Simulation summary

## ThSi2-type BaGe2
r2SCAN+D3 results
average volume per atom: 27.6 Å3/atom
observed: volume 27.93 Å³/atom (diffraction)

## L12 TiRh3
AM05 results
average volume per atom: 13.7 Å3/atom
observed: volume 13.96 Å³/atom (diffraction)

## antifluorite K2O
PET-MAD (a learned potential that was trained on r2SCAN), at its own relaxed structure and not DFT's results
average volume per atom: 21.5 Å3/atom
observed: volume 22.22 Å³/atom (diffraction)

## CdSb (space group Pbca)
r2SCAN+rVV10 results
average volume per atom: 28.8 Å3/atom
observed: volume 28.46 Å³/atom (diffraction)

## B33 HfPt (space group Cmcm)
B3LYP results
average volume per atom: 19.3 Å3/atom
observed: HfPt (Pm-3m): volume 16.85 Å³/atom (diffraction)

## zinc-blende BeS
HSE06+D3 results
average volume per atom: 13.8 Å3/atom

## CrBr3 (space group R-3)
PBE0 results
average volume per atom: 31.2 Å3/atom
observed: volume 25.74 Å³/atom (diffraction)

## antifluorite K2Se
vdW-DF2 results
average volume per atom: 39.5 Å3/atom
observed: volume 37.69 Å³/atom (diffraction)